Computed values

According to GGA-PBE, Dy5Ni2Cd4 in Pbam (remark: 4f levels left out) has a computed gap between occupied and unoccupied bands at the sampled k-points (may overestimate the band gap, reported as 0 below 0.1 eV) of 0.00 eV.
As measured, MoIr3 (P63/mmc) has a volume of 14.29 Å³/atom (diffraction). At the MACE-MPA-0 (machine-learned potential) level, MoIr3 in Pm-3m shows a mean atomic volume of 14.6 Å^3/atom.
According to r²SCAN, LiScS$_2$ in R-3m ((0001)-plane biaxial strain: -1%) (remark: without LO-TO splitting) has a maximum zone-center phonon frequency (no LO-TO splitting) of 379 1/cm.
According to GGA-PBEsol, FePCl in Pmn2$_1$ has a computed minimum direct band gap of 0.584 eV.
According to GGA-PBE, Ba2LaNbO6 in C2/m (+1% biaxial strain in the (100) plane) has a lattice parameter a of 10.61 Å, a b of 6.199 Å, a lattice parameter c of 6.267 Å, a mass density of 5.975 g cm⁻³, an average nearest-neighbor distance ⟨d$_{NN}$⟩ of 2.205 Å and a distance from barium to the closest atom in its first coordination shell of 2.749 Å.
At the AM05 level, MgCrO$_2$ in P4/mmm (remark: not the ground state) shows a magnetic moment of 0.51 μB per atom.
According to PBE+U, NaFeSe2O8 in C2/m has a highest spin moment of any atom of 4.330 μ_B.
Experimentally, In2Ge2O7 (C2/m) has a band gap of 4.43 eV. At the r²SCAN level, monoclinic In$_2$Ge$_2$O$_7$ shows a computed E$_{gap}$ of 2.68 eV.